Compound  Symmetry  System  measured  Functional  Calculated VBM–CBM gap [eV]
monoclinic Bi2Sn6AuPd  P2, #3  (100) biaxial strain, ε = -2.4%  -  LAK  0.00
cubic NbKO3  -  (001) biaxial strain, ε = -1%  -  HSE06@PBE  3.44
Ge3C  P-4m2  +1.2% biaxial strain in the (110) plane  -  DFT (PBE)  0.00
trigonal NiPt2Rh  P3m1, #156  -  -  r2SCAN meta-GGA  0.00
ZnO  -  atomically thin sheet  -  HSE06 hybrid DFT  2.21
monoclinic IrTi3Si4  Pm, #6  ε_[100] = -1.5%, uniaxial  -  r2SCAN meta-GGA  0.00
tetragonal SnHfSr2O6  P4/mmm, #123  at the lattice parameters of Sr2TiSnO6  -  AM05  4.56
2H-InSe  P6_3/mmc, #194  at a pressure of 2 GPa  InSe (P63/mmc) at ambient pressure: band gap 1.34 eV (single crystal, 17 K, optical absorption edge)  GW (G0W0@PBE)  1.08